DFT results

Within DFT-PBEsol, Zn2Sn4Se5Te (space group P3m1) is found to have an average volume per atom of 24.2 Å3/atom.

Pb2HgSeTe2 (space group I4/mmm) was studied in SevenNet-l3i5 (machine-learned potential), where its average volume per atom equals 33.0 Å3/atom.

VNi5 (space group Cmmm) (-3% uniaxial strain along [001]) was studied in SevenNet-0 (machine-learned potential), where its average volume per atom equals 10.9 Å3/atom.

AgHS (space group Aem2) was studied in rev-vdW-DF2, where its average volume per atom equals 18.5 Å3/atom.

Within PET-OMAD-S (machine-learned potential), Ir2CuAl4 (space group R-3m) is found to have an average volume per atom of 14.6 Å3/atom.

Within DFT-PBEsol, ZrSnS2Se2 (space group Cm) ((010) plane strained biaxially by +3%) is found to have an average volume per atom of 25.6 Å3/atom.

hexagonal perovskite barium nickel trioxide ((11-20) plane strained biaxially by -2%) was studied in DFT-HSE06, where its average volume per atom equals 12.8 Å3/atom. In experiments on unstrained BaNiO3 (P63/mmc), the volume is 13.20 Å³/atom (diffraction).

Y4BSeS2 (space group Imma) (Imma-ordered, unlike-pair fraction 62%) was studied in DFT-PBEsol, where its average volume per atom equals 20.6 Å3/atom.

MgO4 (space group P2/m) was studied in DFT (LDA) (remark: doubtful: it relaxed to a cell whose proportions differ from the given one's by over 8%), where its average volume per atom equals 10.1 Å3/atom.

Within HISS, Ca2Ge4Se3S3 (space group P2/m) is found to have an average volume per atom of 22.6 Å3/atom.

Within HSE06+D3(BJ), C16H6S6 (space group C2/c) (at 1.5 gigapascals) is found to have an average volume per atom of 11.5 Å3/atom. In experiments on C16H6S6 (C2/c) at ambient pressure, the volume is 12.73 Å³/atom (160 K, diffraction).

Ti2MoGe2Si4 (space group C222) ((100) plane strained biaxially by -1.5%) was studied in PET-OMAD-S (machine-learned potential), where its average volume per atom equals 13.8 Å3/atom.

Within PET-OMAD-S (machine-learned potential), trichromium dicarbide (Cr3C2) (space group P4/mbm) is found to have an average volume per atom of 8.3 Å3/atom. Experimentally, Cr3C2 (Pnma) has a volume of 8.98 Å³/atom (diffraction).

Within DFT-PBEsol, InAl3As4 (space group Cmmm) is found to have an average volume per atom of 19.3 Å3/atom.

Within MACE-MPA-0 (machine-learned potential), Ga2Hf2O7 (space group C2/m) is found to have an average volume per atom of 12.7 Å3/atom.

WAlO4 (space group Cmmm) (uniaxial strain ∥ [010]: -1.5%) was studied in PET-OMAD-S (machine-learned potential), where its average volume per atom equals 9.8 Å3/atom. Experiment gives unstrained WAlO4 (C2/m) a volume of 9.78 Å³/atom (diffraction).

K4AuI2Cl (space group Imma) was studied in DFT-PBEsol, where its average volume per atom equals 38.1 Å3/atom.

α-TiCl3 (space group R-3) was studied in r2SCAN+rVV10, where its average volume per atom equals 22.4 Å3/atom. Measurements on it find a volume of 24.04 Å³/atom (diffraction).

Within DFT-PBEsol, B2 MnPd ((001) plane strained biaxially by +2.4%) (remark: not the ground state) is found to have an average volume per atom of 14.5 Å3/atom. In the lab, unstrained MnPd (Pm-3m) shows a volume of 15.63 Å³/atom (diffraction).

Mn3Fe7Pt2Pd2 (space group P4mm) was studied in SevenNet-l3i5 (machine-learned potential) (remark: not the ground state), where its average volume per atom equals 12.5 Å3/atom.

Within r2SCAN+rVV10, Ru2NiAgAl6 (space group Amm2) is found to have an average volume per atom of 13.8 Å3/atom.

Co2Zn2CdSn (space group Amm2) was studied in DFT-PBEsol, where its average volume per atom equals 16.5 Å3/atom.

Within DFT-PBEsol, nickel trialuminide (NiAl3) (space group Pmmm) is found to have an average volume per atom of 13.9 Å3/atom.

Within MACE-MPA-0 (machine-learned potential), PtZnPb2O6 (space group R3) (R3-ordered, unlike-pair fraction 74%) is found to have an average volume per atom of 15.7 Å3/atom.